Computed values

crystal, space group, system, measured, method, remark, V/N [Å3/atom]
LaInSe3, P21/m, -, -, r2SCAN, -, 29.8
Br₄Pd, #109, -, -, rev-vdW-DF2, -, 27.1
AuPtY₂, #123, -, -, r2SCAN, doubtful: two programs disagree under PBEsol, 22.1
Al₂As₃In₃N₂, #160, -, -, PBEsol, -, 20.3
Nb5TiCN5, P3m1, -, -, PBEsol, -, 10.6
NbS, #187, -, volume = 15.55 Å³/atom (diffraction), MACE-MPA-0 (machine-learned potential), -, 15.5
CuMg₅, #189, -, -, r2SCAN, -, 19.7
ordered Sc₀.₅Al₀.₅N, #160, +2% (0001) biaxial strain, -, BEEF-vdW, -, 13.1
CaInSn₄, #12, -, -, HSE06, -, 28.0
AlAuMg₂Pd, #15, -, -, OFR2, -, 17.7
AgPd₃Zr₂, #99, -, -, PBEsol, -, 17.1
ordered Sc₀.₂₅Ga₀.₅Al₀.₂₅N, #115, -3% (110) biaxial strain, -, r2SCAN, -, 11.6
CaZnMo2O8, I-4, -, -, PBEsol, -, 11.7
Be₃CdS₃Se, #25, -, -, SevenNet-l3i5+D3(BJ) (machine-learned potential), -, 17.0
Br₂CaHg, #166, -, -, r2SCAN, -, 36.7
Ag₂GaSc, #123, -, -, HSE06, -, 18.9
Bi₂CaZr, #166, -1.2% uniaxial deformation along [11̄00], -, HSE06, -, 29.7
InGa2AlSb4, P-42m, -, -, SevenNet-l3i5 (machine-learned potential), -, 31.5
Au₂CsPSe₄, #23, under 1.5 GPa pressure, -, HSE06, -, 29.6
WC-type NTa, -, -, volume = 10.78 Å³/atom (diffraction), PET-MAD-S 1.6 (machine-learned potential), -, 10.7
ordered CuFeTe₁.₅S₀.₅, #5, -, -, PET-OMat-S (machine-learned potential), not the ground state, 22.5
CuKNa₄O₂Se, #123, -3% uniaxial deformation along [001], -, N12, -, 20.3
MgGeAs2, I-42d, -, -, N12, -, 24.2
Mg₂O₃Zn, #139, under 8 GPa pressure, -, rigid-ion Morse (force field), -, 9.0